DFT results

At the DFT-PBEsol level, InGaN2 [P-4m2] (+1% biaxial strain in the (001) plane) shows an out-of-plane strain normal to (001) of -1.206 %. According to DFT-PBE, ordered AlP$_{0.5}$Sb$_{0.5}$ [P$\bar{4}$m2] (+1.2% uniaxial strain along [100]) has a minimum optical phonon frequency ω$_{min}$ at the Γ point (imaginary modes negative) of 99.14 cm⁻¹. At the SevenNet-l3i5 (machine-learned potential) level, Hf$_3$Co$_3$GeSi$_2$ [P$\bar{6}$] shows a minimum optical phonon frequency ω$_{min}$ at the Γ point (imaginary modes negative) of 74.60 cm⁻¹. At the DFT-PBEsol level, TaW$_2$CuAl$_7$ [Cm] shows a volumetric mass density of 8.107 g/cm^3, a mean NN distance of 2.629 Å, a lattice parameter a of 9.288 Å, a cell parameter along the b axis of 3.712 Å, a c of 9.745 Å and an interaxial angle β in the conventional cell of 102.4 degrees. At the DFT-PBE level, ordered Si$_{0.75}$Sn$_{0.25}$ [P$\bar{4}$m2] (+0.8% biaxial strain in the (001) plane) shows a strain energy E$_s$ of 1.124 meV/atom and an average in-plane stress (σ$_{xx}$ + σ$_{yy}$)/2 (tensile > 0) of 0.990 GPa. At the DFT-PBE level, ordered GaAs$_{0.2}$Sb$_{0.8}$ [I$\bar{4}$m2] (+2% biaxial strain in the (110) plane) shows a strain energy E$_s$ of 5.280 meV/atom and an average in-plane stress (σ$_{xx}$ + σ$_{yy}$)/2 (tensile > 0) of 1.510 GPa. In experiments on MnSe (P63mc), the volume is 24.70 Å³/atom (diffraction). According to DFT-r2SCAN, wurtzite MnSe (remark: not the ground state) has an atomic volume of 26.0 Å³ per atom. According to PBE+D3(BJ), Sb$_4$Se$_3$SI$_4$ [Pm] (+2% uniaxial strain along [100]) has a lattice parameter a of 8.759 Å, a cell parameter along the b axis of 4.090 Å, a c of 10.26 Å, a volumetric mass density of 5.710 g/cm^3, a mean NN distance of 2.789 Å and a distance from selenium to the closest atom in its first coordination shell of 2.639 Å. According to DFT-PBEsol, BiSb$_3$Se$_2$Te$_4$ [Imm2] (at 1 GPa) has an average DOS within approximately ±0.2 eV of the Fermi level of 0.592 states/eV per atom. According to DFT-PBE, diopside (CaMgSi$_2$O$_6$) (-0.75% uniaxial strain along [010]) has a strain energy E$_s$ of 0.279 meV/atom and a longitudinal stress in uniaxial tension (+) or compression (−) of -0.962 GPa. At the DFT-r2SCAN level, Ga2PAs [R-3m] shows an average DOS within approximately ±0.2 eV of the Fermi level of 0.431 states/eV per atom and an average band velocity magnitude at E$_F$ of 8.385 10⁵ m/s. At the DFT-PBEsol level, TaMn2 [P63/mmc] (-0.8% biaxial strain in the (0001) plane) shows a minimum optical phonon frequency ω$_{min}$ at the Γ point (imaginary modes negative) of 82.56 cm⁻¹. According to SevenNet-0 (machine-learned potential), FeNbS$_4$ [Pm] (remark: doubtful: it includes the strain energy of another functional's geometry) has a formation energy from the elements of -0.63 eV atom⁻¹. When BiI (C2/m) is measured, the electron mass is 0.15 m_e (2.6e+18 carriers per cm³, in the basal plane, Shubnikov-de Haas cyclotron mass). According to rev-vdW-DF2, β-BiI [C2/m] has a conduction-band effective mass of 0.17 m₀. According to DFT-r2SCAN, Ba$_3$HfTi$_2$O$_9$ [P4/mmm] (+2.25% shear strain between [100] and [001]) has a calculated E$_g$ of 2.16 eV. At the SevenNet-0 (machine-learned potential) level, L12 Fe$_3$Ni shows an atomic volume of 11.6 Å³ per atom. At the DFT-PBE level, LiCo$_6$P$_4$ [P$\bar{6}$m2] (+4.5% biaxial strain in the (10-10) plane) shows an average DOS within approximately ±0.4 eV of the Fermi level of 0.671 states/eV per atom, a strain energy E$_s$ of 47.05 meV/atom and an average in-plane stress (σ$_{xx}$ + σ$_{yy}$)/2 (tensile > 0) of 13.96 GPa. According to PET-OMAD-S (machine-learned potential), Ag$_2$Se [Fm$\bar{3}$m] (+1.2% biaxial strain in the (001) plane) has a minimum optical phonon frequency ω$_{min}$ at the Γ point (imaginary modes negative) of 71.70 cm⁻¹. At the vdW-DF-cx level, SnPbSi$_2$O$_8$ [Pm] (on the lattice of SnGeSi2O8) shows a conduction-band effective mass of 0.40 m₀. According to DFT-r2SCAN, SnSi5Ge6 [Pm] (-1.6% uniaxial strain along [100]) has a lattice parameter a of 6.798 Å, a cell parameter along the b axis of 4.001 Å, a c of 9.789 Å, a volumetric mass density of 4.335 g/cm^3, a mean NN distance of 2.405 Å and a distance from silicon to the closest atom in its first coordination shell of 2.349 Å. According to DFT (LDA), ScAlN2 [R-3m] (+2% biaxial strain in the (0001) plane) (remark: doubtful) has a strain energy E$_s$ of 13.21 meV/atom. At the WC+SOC level, a nanosheet of TiSnSSe$_3$ (+1% uniaxial strain along a shortest lattice vector) shows an average DOS within approximately ±0.2 eV of the Fermi level of 0.236 states/eV per atom. According to DFT-PBEsol, Sc$_2$InAlN$_4$ [R$\bar{3}$m] (+2.4% biaxial strain in the (0001) plane) has a calculated minimum direct band gap of 2.208 eV. Experimentally, unstrained BeTe (zinc blende, F-43m) has an electronic permittivity of 7 (298 K, infrared reflection). At the DFT-r2SCAN level, wurtzite BeTe [P6$_3$mc] (-1.5% biaxial strain in the (0001) plane) shows a mean electronic dielectric constant ε$_∞$ of 6.956. As measured, unstrained PtSb (B8_1, P63/mmc) has a band gap of 0 eV (a metal, no gap). At the DFT-PBE level, NiAs-type PtSb [P6$_3$/mmc] (on the lattice of MnSb) shows a calculated E$_g$ of 0.00 eV. According to HSEsol, Zr3TiO8 [Amm2] (at 8 GPa) has a calculated E$_g$ of 4.35 eV. According to rev-vdW-DF2, BaCaTi2O6 [P4/mmm] (+2.25% shear strain between [110] and [001]) has a calculated E$_g$ of 1.75 eV. According to DFT-PBEsol, GeSiS$_2$Se$_2$ [C2] has a direction-averaged hole mass m$_h$ (harmonic mean) of 1.049 m₀, a polycrystalline shear modulus in the Voigt-Reuss-Hill approximation of 15.27 GPa, a polycrystalline Young's modulus (Hill) of 37.40 GPa, a VRH Poisson's ratio of 0.225 and a v$_L$ (polycrystal) of 3.441 km/s. At the DFT-PBE level, Ta$_4$Cr$_3$Mn$_5$ [P$\bar{6}$m2] shows a lattice parameter a of 4.837 Å and a c of 7.979 Å. In experiments on unstrained PtS2 (P-3m1), the band gap is 0.7 eV (powder, quoted from Hulliger). At the DFT-HSE06 level, 1T-PtS2 [P-3m1] (on the lattice of PtSe2) shows a calculated E$_g$ of 0.66 eV. According to DFT-PBEsol, Sc3BN4 [Pm] (at 3 GPa) has a calculated E$_g$ of 0.71 eV. According to HSEsol, a nanosheet of BN (+0.75% biaxial strain in its plane) has a calculated E$_g$ of 5.79 eV.